First-principles data

TiSn2Se6, In substituting for Sn in a sheet, 1 in 6 by DFT-PBE → workfunction 5.90 eV
C₂SiTa (R3m), phosphorus at the carbon position (P_C) (next to 3 Si and 1 Ta), 1 out of 14 by DFT-PBEsol → N(E) within ~0.4 eV of E_F 0.320 states/eV per atom
hcp Y, (0001) face, 16.7 Å slab by DFT (LDA) (remark: doubtful: it includes the strain energy of another functional's geometry) → surface energy γ 1.24 J m⁻²
InO₃Sc (C2/m), (100) face, 23.0 Å slab by DFT-PBEsol → electron affinity (EA) 4.11 eV
C₅Ta₄Zr (R3̄m), tungsten at the tantalum position (W_Ta) (site 2 of 2), 25% W-doped by DFT-r2SCAN → N(E) within ~0.4 eV of E_F 0.322 states/eV per atom
CoFe₂Ni (P4/mmm), (110) face, 4.1 Å slab by DFT (LDA) → workfunction 4.85 eV
CdHgS2 (R3m), (11-20) surface, 8.4 Å film by DFT-PBE → electron affinity (EA) 4.68 eV
CsAg3S2 (C2/m) by DFT-r2SCAN → lattice parameter along the a axis 16.15 angstrom, b lattice parameter 4.325 angstrom, lattice constant c 9.121 angstrom; vs measured: a = 16.175, b = 4.325, c = 8.98 Å (Guinier powder X-ray diffraction, on the paper's own axes)
AsGaInN (Pmm2), silicon at the arsenic position (Si_As), (100) biaxial strain ε_∥ = -2% (ordered-cell indexing), 25% Si by PBE+D3(BJ) → N(E) within ~0.4 eV of E_F 0.169 states/eV per atom
Zr2PtZn (P4mm), (110) surface, 9.5 Å film by DFT-PBEsol → average nearest-neighbor distance ⟨d_NN⟩ 2.719 angstrom, z_max − z_min of the slab's atomic positions 7.440 angstrom, shortest interatomic contact 2.647 angstrom
cubic BiNa₃, (110) face, 13.4 Å slab by DFT-HSE06 (remark: doubtful: the gap is so narrow that the bands may be crossed or inverted) → calculated E_g 0.09 eV; vs measured: BiNa3 (6-layer polytype, P63/mmc): band gap 0.07 eV (film, 3 layers, 4.5 K, scanning tunnelling spectroscopy)
ordered AlP₀.₅As₀.₅ (P3m1), germanium at the aluminum position (Ge_Al) (next to 3 As and 1 P), 1 out of 18 by MACE-MPA-0 (machine-learned potential) → energy of substitution 0.84 eV
HgNi₂Pb (P6̄m2) by DFT-r2SCAN (remark: doubtful: it includes the strain energy of another functional's geometry) → formation energy from the elements 0.07 eV/atom
AsGaNiPd (Pmn2₁) by PET-MAD-S 1.6 (machine-learned potential) → average volume per atom 14.8 Å³ per atom
Al₃Se₅TeTl₃ (Cm), germanium at the aluminum position (Ge_Al) (site 3 of 3), 1 out of 9 by PET-OMat-S+D3(BJ) (machine-learned potential) → energy of substitution 1.15 eV
PbSeSnTe (R3m), (112̄0) face, 6.6 Å slab by DFT-PBEsol → average nearest-neighbor distance ⟨d_NN⟩ 2.797 angstrom, z_max − z_min of the slab's atomic positions 4.485 angstrom, shortest interatomic contact 2.557 angstrom
AgAlCo (I4mm), neutral aluminum vacancy (V_Al), supercell of 27 atoms by DFT-PBEsol → mean radial shift ⟨Δr⟩ of the defect's first neighbours (negative if inward) -0.351 angstrom, maximum displacement of a host atom from its unrelaxed position 0.372 angstrom
ordered W₀.₇₅Mo₀.₂₅Te₁.₇₅Se₀.₂₅ (Pm) by DFT-r2SCAN (remark: doubtful: it includes the strain energy of another functional's geometry) → mixing energy relative to W₃MoTe₈ and W₃MoSe₈ in the Pm structure 15.94 meV/atom
InLi₂O₄Sc (I4̄m2), (100) face, 4.2 Å slab by DFT-PBEsol → VBM depth below vacuum 5.38 eV
Ge₃Si₂Sn (P3m1), (112̄0) face, 4.1 Å film with H-terminated surfaces by DFT-PBE → VBM depth below vacuum 4.95 eV
ordered In₀.₈Al₀.₂P₀.₆Sb₀.₄ (R3m), (112̄0) face, 6.4 Å slab by DFT-PBEsol → electron affinity (EA) 4.67 eV
A-type Y2O3 (P-3m1), (0001) surface, 17.3 Å film by HSE06@PBE → VBM depth below vacuum 7.53 eV
MoNbS₂Se₂ (P6̄m2), neutral molybdenum vacancy (V_Mo), supercell of 24 atoms by GFN1-xTB (tight binding) (remark: doubtful: it relaxed to a cell whose proportions differ from the given one's by over 8%) → N(E) within ~0.4 eV of E_F 0.830 states/eV per atom
LaNiSi (I4₁md), (110) face, 5.8 Å slab by DFT-PBEsol (remark: doubtful: it includes the strain energy of another functional's geometry) → surface energy γ 1.35 J m⁻²
sodalite-type Al₆Ca₄O₁₃ by PBE0@PBE → calculated largest eigenvalue gap in the neighborhood of the Fermi level 6.382 eV, calculated ε(lowest unoccupied) − ε(highest occupied) 6.382 eV
CuPt-ordered In₀.₅Ga₀.₅Sb, (112̄0) face, 6.7 Å slab by DFT-PBEsol → surface energy γ 0.50 J m⁻²
Sb2SeTe2 (Cm), (010) surface, 4.2 Å film by MACE-MPA-0+D3(BJ) (machine-learned potential) → surface energy γ 0.40 J m⁻²
B1 PbS, (001) face, 14.9 Å slab by revTPSS → VBM depth below vacuum 4.31 eV; vs measured: PbS (Fm-3m): ionisation energy 5 eV (photoemission threshold)
InGa5Te6 (Cm), sheet, 1 layer by PBE0@PBE → VBM depth below vacuum 6.03 eV
ScCdInO4 (R3m), (11-20) surface, 6.8 Å film by DFT-r2SCAN → VBM depth below vacuum 5.82 eV
GeNiSiTi (Pmn2₁) by SevenNet-0 (machine-learned potential) → lowest optical phonon frequency at Γ (imaginary shown as negative) 71.22 cm⁻¹
CaSb₂ (Cmcm) by DFT-r2SCAN → N(E) within ~0.2 eV of E_F 0.260 states/eV per atom